Computed values

crystal  space group  case  functional  remark  result  experimental value
HHgOF  P2₁2₁2₁  S replacing O (SO), 1-in-8 replacement  LDA  -  computed maximum bandgap in the neighbourhood of the Fermi energy 1.194 eV; computed gap between the highest occupied and lowest unoccupied levels 1.194 eV  -
CuAl2-type iron digermanide  -  Hf replacing Fe (HfFe), 1-in-8 replacement  HSE06  -  density of states within about 0.4 eV of the Fermi energy 0.266 states/eV per atom; degree of spin polarisation around E_F 17.79 %; max. atomic spin moment m_s 2.742 μ_B  -
(112̄0)-oriented Mg₄RhAu₂Ag surface  R3̄m  4.5 Å thin film  optPBE-vdW  doubtful  density of states within about 0.2 eV of the Fermi energy 0.508 states/eV per atom  -
FeGa2Al6  P-62m  (10-10) surface, 6.1 Å film  WC  -  total magnetic moment per atom 0.10 Bohr magnetons per atom  -
SnGe₂SiSeS₇  P1  -  r2SCAN  -  computed bandgap 2.60 eV  -
Ti₅In₃  Cmmm  Ga replacing In (GaIn) (next to 4 In and 8 Ti), 1-in-12 replacement  r2SCAN  -  ΔE_sub -0.26 eV  -
Cs5CuSb2  R-3m  neutral Sb-on-Cu antisite, 32-atom cell  HSEsol  -  computed maximum bandgap in the neighbourhood of the Fermi energy 1.189 eV; computed gap between the highest occupied and lowest unoccupied levels 1.189 eV  -
BaCu3O4  Cmmm  -  PBEsol  doubtful  average volume per atom 14.7 Å³ per atom  volume = 14.97 Å³/atom (diffraction)
Ca₃Cu₃P₂Sb  P6̄2m  -  r2SCAN  -  a-axis lattice constant 6.815 Å; cell length c 4.224 Å; crystal density 4.834 g/cc; avg. NN distance r_NN 2.692 Å; mean interatomic distance between phosphorus and its 9 nearest neighbouring atoms 2.791 Å  -
GeSi2  P2/m  neutral Si vacancy (next to 2 Ge and 2 Si), 48-atom cell, Ge-rich  r²SCAN+rVV10  -  energy of formation 3.44 eV  -
zinc-blende gallium monoarsenide  -  Ru replacing Ga (RuGa), 1-in-16 replacement  MACE-MPA-0 (machine-learned potential)  -  ΔE_sub 1.78 eV  -
NpTe  Fm-3m  Zr substituting for Np, 1 in 16  HSE06  -  net spin magnetization integrated over the cell 64.76 μ_B; max. atomic spin moment m_s 3.867 μ_B  -